Computed values

monoclinic K$_3$Cr$_2$P$_3$S$_{12}$ [P2$_1$/c]
functional: LDA
remark: it relaxed far from the starting structure
mean atomic volume: 23.7 Å³ per atom
observed: volume = 25.68 Å³/atom (diffraction)

CsCl-type TlBr, cell and ions relaxed in r2SCAN+rVV10
functional: r2SCAN with spin-orbit coupling, by independent particles and with the shift to HSE06's gap
high-frequency dielectric constant ε$_∞$: 6.01
observed: electronic permittivity = 5.41 (CsCl type)

Ag2WO4 [Pnn2]
functional: PBEsol
remark: the highest of several in any direction
LO(Γ) frequency: 870 cm⁻¹

MnAl$_2$O$_4$ spinel
functional: HSE06+D3
remark: D3 may have made this false
bulk modulus B$_0$: 211 GPa
observed: bulk modulus = 200 GPa (single crystal, Brillouin scattering)

C15 NbCo$_2$
functional: vdW-DF2
spin contribution to the Nb magnetic moment: 0.02 Bohr magnetons
spin contribution to the Co magnetic moment: 0.20 Bohr magnetons

tetragonal AgGaTe$_2$ [I$\bar{4}$2d]
functional: HSE06
calculated E$_g$ (direct): 1.19 eV
observed: band gap = 1.15 eV

Na2Ti2As2O [I4/mmm]
functional: PBE
lattice parameter a: 4.073 Å
lattice parameter c: 15.405 Å
observed: a = 4.07, c = 15.288 Å (anti-K2NiF4 type)

CaTa4O11 [P6322]
functional: HSE06+D3
ε(0): 33.4
observed: static permittivity = 30 (in the basal plane, LCR meter)

L21 Ru$_2$MnSi, at the r2SCAN geometry
functional: RPA
remark: from α-Mn
formation enthalpy: -0.47 eV per atom

YbAs [Fm-3m]
functional: HSEsol
magnetic moment: 0.33 μB per atom

HoRh [Pm-3m]
functional: revTPSS
formation enthalpy: -0.83 eV per atom
observed: formation enthalpy = -174 kJ/mol, or -0.904 eV/atom (298 K, high temperature calorimetry)

NdN [Fm-3m], on the r2SCAN structure
functional: LC-ωPBE
remark: 4f levels left out
calculated band gap E$_g$: 5.04 eV

orthorhombic HoFeO$_3$
functional: HSE06
high-frequency dielectric constant ε$_∞$: 4.96

olivine-type LiNiPO$_4$
functional: BLYP
highest vibrational frequency at Γ including longitudinal-transverse optical splitting: 1088 cm⁻¹

tetragonal Sr$_2$CuO$_2$Br$_2$ [I4/mmm]
functional: r2SCAN+rVV10
lattice parameter a: 3.970 Å
lattice parameter c: 17.254 Å
observed: a = 3.991, c = 17.136 Å (diffraction)

monoclinic CaV$_2$O$_6$ [C2/m]
functional: PBEsol
lattice parameter a: 10.474 Å
b-axis lattice constant: 3.618 Å
lattice parameter c: 7.167 Å
β: 101.81 deg
observed: a = 10.063, b = 3.674, c = 7.04 Å (powder, synchrotron X-ray diffraction, on the paper's own axes)

cubic Hf3N4 [I-43d]
functional: OFR2
lattice parameter a: 6.670 Å
observed: a = 6.702 Å (powder)

NaCl-type CsF
functional: PET-OMATPES (a learned potential that was trained on r2SCAN), at its own relaxed structure and not DFT's
formation enthalpy: -2.87 eV per atom
observed: formation enthalpy = -554.7 kJ/mol, or -2.875 eV/atom (B1, 298.15 K)

211 MAX phase V$_2$AlC
functional: PBEsol
second-order elastic constant C$_{33}$: 341 GPa
second-order elastic constant C$_{44}$: 158 GPa
second-order elastic constant C$_{66}$: 142 GPa

α-SnSe [Pnma], cell and ions relaxed in r2SCAN+rVV10
functional: evGW0
calculated E$_g$ (direct): 1.56 eV
observed: smallest direct gap = 1.2 eV (orthorhombic, 300 K)

cubic Yb [Fm$\bar{3}$m]
functional: optB88-vdW
lattice parameter a: 5.117 Å
observed: a = 5.46 Å (fcc, 298 K)

orthorhombic BaV$_2$O$_5$(SeO$_3$) [Pnma]
functional: HSE06
formation enthalpy: -2.19 eV per atom

tetragonal Ba$_9$SrTi$_{10}$O$_{30}$ [P4]
functional: HSEsol
high-frequency dielectric constant ε$_∞$: 5.12

orthorhombic GeS [Pnma]
functional: LDA
remark: of the electrons alone, at long wavelengths
index of refraction: 4.18
Δn: 0.232
observed: refractive index = 3.5 (single crystal, 298 K, zero-frequency limit, electronic part only)

orthorhombic TbFeO$_3$ [Pnma]
functional: r2SCANh
remark: in its own antiferromagnetic order; 4f moments left out
magnetic moment: 0.00 μB per atom

orthorhombic Ba$_2$YInSe$_5$ [Cmc2$_1$]
functional: HSE06
mean atomic volume: 30.4 Å³ per atom
observed: volume = 29.37 Å³/atom (153 K, diffraction)

antifluorite Mg$_2$Ge, at the r2SCAN geometry
functional: HSE06
calculated band gap E$_g$: 0.51 eV
observed: band gap = 0.54 eV (antifluorite, 298 K, indirect)

BaY2CuO5 [Pnma]
functional: PBE0
high-frequency dielectric constant ε$_∞$: 4.15

orthorhombic Eu$_3$Sb$_4$S$_9$ [Pnma]
functional: r2SCAN+D3
lattice parameter a: 16.245 Å
b-axis lattice constant: 3.985 Å
lattice parameter c: 23.623 Å
observed: a = 16.495, b = 4.031, c = 23.843 Å (diffraction, on the paper's own axes)

tetragonal TlSe [I4/mcm], cell and ions relaxed in r2SCAN+rVV10
functional: r2SCAN+rVV10 with independent particles and HSE06's gap, where absorption reaches 1 per μm
remark: by direct transitions alone, 0.86 eV above the indirect gap
calculated optical (excitonic) gap: 1.33 eV
observed: band gap = 0.75 eV (tetragonal)

monazite-(Nd) (NdPO$_4$)
functional: HSE06
remark: of the electrons alone, at long wavelengths
index of refraction: 1.78
Δn: 0.0676
observed: refractive index = 1.793 (monazite, at 589 nm, least principal value, natural mineral)

AgAuTe4 [P2/c]
functional: HSEsol
mean atomic volume: 27.8 Å³ per atom
observed: volume = 27.76 Å³/atom (diffraction)